Calculated properties

Compound, Symmetry, Theory, Formation energy [eV atom⁻¹], experiment
BaMnO3, P63mc, r2SCANh, -2.56, -
CsGeSe₄Sm, "P2₁2₁2₁, No. 19", BLYP, -1.19, -
EuGe₃Ir, "I4mm, No. 107", BEEF-vdW, -0.54, -
AgTi₂, "I4/mmm, No. 139", DFT (PBE), -0.07, "formation enthalpy = -6.901 kJ/mol (powder, direct synthesis calorimetry)"
P2Se5, P21/c, hybrid DFT (HSE06), -0.05, -
BaGa₄Se₇, "Pc, No. 7", revPBE, -0.85, -
galaxite (Al₂MnO₄), -, LAK, -2.94, formation enthalpy = -2104.6 kJ/mol (298 K)
orthorhombic Ruddlesden–Popper La₄Ni₃O₁₀, "Cmce, No. 64", vdW-DF-cx, -2.52, -
B₄O₇Pb, "Pmn2₁, No. 31", DFT (r2SCAN), -2.42, formation enthalpy = -2858 kJ/mol (298 K)
O₂Se, "P4₂/mbc, No. 135", DFT (r2SCAN), -0.71, "formation enthalpy = -225 kJ/mol, or -0.777 eV/atom (298 K)"
O₄SiZn₂, "R3̄, No. 148", PBE0, -2.19, formation enthalpy = -1636.7 kJ/mol (298 K)
CaMgSi, Pnma, AM05, -0.43, -